Simulation summary

With r²SCAN, we obtain for Al$_{2}$Nb$_{7}$O$_{11}$ [P-3m1] a ρ of 6.39 g/cm^3, a formation energy with respect to competing phases of 31 meV per atom, a cohesive energy of 6.72 eV atom⁻¹ and a DOS at the Fermi level of 0.13 per eV per atom.
Calculations on LiNiScV2O8 [Cm] (element: Li) with r2SCAN+U yield a binding energy averaged over all Li atoms in the crystal of 4.67 eV atom⁻¹, a V$_{avg}$ for 100% Li extraction of 4.67 V, a volume change upon lithium uptake relative to the lithium-free structure of 4.8 %, an energy above the convex hull of competing phases for the host emptied of all lithium of 78 meV per atom and an average deinsertion voltage V$_{av}$ (100% of Li removed) of 4.67 V.
With GGA-PBE, we obtain for rhabdophane-type lanthanum phosphate a mean atomic volume of 17 Å³ per atom. Experiment gives LaPO4 (P21/c) a volume of 12.66 Å³/atom (diffraction).
With r2SCAN+rVV10, we obtain for K$_{2}$Pt$_{5}$Cl$_{12}$ [P-1] a heat of formation of -0.9 eV atom⁻¹.
Calculations on sulvanite-type copper tantalum sulfide [P-43m] with HSE yield a net magnetic moment μ of 0.0 Bohr magnetons per atom.
With r2SCAN fit to orders, we obtain for CrThTe3 [Pnma] a magnon bandwidth from energy mapping of 55 meV, a Curie-Weiss temperature from energy mapping of 214 K and a spin-wave stiffness D from energy mapping of 125 meV Å².
With r²SCAN, we obtain for Sc(CN2)F [P2/m] an incompressibility of 69 GPa.
Calculations on ScHfCu [I4mm] with GGA-PBE yield a computed E$_{gap}$ of 0.0 eV.